Calculated properties

1. YCsTe3O8 in R-3, #148: HSE06 hybrid DFT volume per atom 17.4 A^3/atom; vs experiment: volume 17.48 Å³/atom (298 K, diffraction)
2. Al4W in Cm, #8: optB86b-vdW net magnetic moment μ 0.00 μ_B/atom
3. rock-salt sodium hydride: vdW-DF-cx formation enthalpy -0.24 eV per atom; vs experiment: formation enthalpy -13.7 kcal/mol (rock-salt, 298 K)
4. VNa3B6O13 in P2_12_12_1, #19: r2SCAN meta-GGA formation enthalpy -2.55 eV per atom
5. B2 GaNi: vdW-DF2 length of lattice vector a 3.019 Å; vs experiment: a = 2.892 Å (diffraction)
6. C15 Zn2Hf: LAK length of lattice vector a 7.399 Å; vs experiment: a = 7.32 Å (experimental value quoted from Drašner and Blažina)
7. Zn3P2S8 in P-4n2: RPBE length of lattice vector a 8.104 Å, unit-cell edge length c 9.297 Å; vs experiment: a = 7.823, c = 9.053 Å (diffraction)
8. Sn4As3 in R-3m, #166: HSE06+D3 length of lattice vector a 4.009 Å, unit-cell edge length c 36.244 Å; vs experiment: a = 4.087, c = 36.045 Å (X-ray diffraction)